HSEsol gives the (11-20) surface of YNi2CuGa4 (R-3m) (4.1 Å film) a calculated band gap of 0.00 eV.
HSE06 gives monoclinic NbRh(110) surface (P21/m, No. 11) (slab thickness = 9.5 Å) a calculated band gap of 0.00 eV. Measurements on bulk NbRh (phase not stated) find a band gap of 0 eV (a metal, no gap).
HSE06+D3 gives monoclinic Pt3SeS5 (Cm, No. 8) a calculated band gap of 1.16 eV.
PBEsol predicts that cubic NbN (niobium mononitride) (Pm-3m, No. 221) has a calculated band gap of 0.00 eV. Experiment gives NbN (phase not stated) a band gap of 0 eV (a metal, no gap).
rev-vdW-DF2 gives the (101) surface of La3W2N6 (I4/mmm) (3.9 Å film) a calculated band gap of 0.00 eV.
HISS gives tetragonal LiMg3W2Pd18 (I4mm, No. 107) a calculated band gap of 0.00 eV.
PBEsol predicts that orthorhombic Y6Ni6Al2Ga (Immm, No. 71) has a calculated band gap of 0.00 eV.
HSE06 gives the (110) surface of Bi2SeO6 (Ccce) (10.7 Å film) a calculated band gap of 4.11 eV.
PBEsol+DMFT gives triclinic Li2TlMnBr6(100) surface (P-1, No. 2) (slab thickness = 15.6 Å) (remark: doubtful: the cells may differ in a second way, such as a distortion that only some of them made, so their differences needn't come from the stated change) a calculated band gap of 0.52 eV.
PBEsol gives orthorhombic WInO4(010) surface (Cmmm, No. 65) (slab thickness = 14.1 Å) a calculated band gap of 0.00 eV.
HSE06 predicts that monoclinic PdAuAg(100) surface (C2, No. 5) (slab thickness = 4.6 Å) has a calculated band gap of 0.00 eV.
mBEEF predicts that the (10-10) surface plane of rhombohedral LiInSe2 (LISe) (R-3m, No. 166) (slab thickness = 9.0 Å) has a calculated band gap of 0.00 eV. Measurements on bulk LiInSe2 (Pna21) find a band gap of 2.83 eV (300 K, UV-vis-NIR transmission).